{"compound": "WIr3Co2", "system": "thin (110)-oriented layer, about 8 Å thick (on the ordered crystal's own axes), with Ru for the outermost Co", "method": "BEEF-vdW", "remark": "doubtful", "work function [eV]": 4.93}
{"compound": "PtSeTe", "space_group": "C2/m", "system": "(010) surface, 4.0 Å film", "method": "HSE06", "work function [eV]": 4.26}
{"compound": "Hf5N4", "space_group": "I4/m", "system": "(101) surface, 11.5 Å film", "method": "PBEsol", "work function [eV]": 3.35}
{"compound": "Y2C", "space_group": "Fd-3m", "system": "(001) surface, 5.1 Å film", "method": "PBEsol", "work function [eV]": 2.85, "measured": "Y2C (R-3m): work function 2.9 eV (polycrystal, photoelectron spectroscopy)"}
{"compound": "calcium metal", "system": "thin (0001)-oriented layer, about 13 Å thick, with La for the outermost Ca", "method": "PBEsol", "work function [eV]": 2.98}
{"compound": "CaYS2", "system": "thin (110)-oriented layer, about 11 Å thick ({100} on the underlying cubic axes), with Cd for the outermost Ca", "method": "AM05", "remark": "doubtful", "work function [eV]": 2.79}
{"compound": "Ni3CuSn3", "space_group": "No. 8", "system": "(010)-oriented surface, 4.0 Å film", "method": "PBEsol", "work function [eV]": 4.62}
{"compound": "Sc3GeTe2", "space_group": "No. 70", "system": "(001)-oriented surface, 6.0 Å film", "method": "PBEsol", "work function [eV]": 3.77}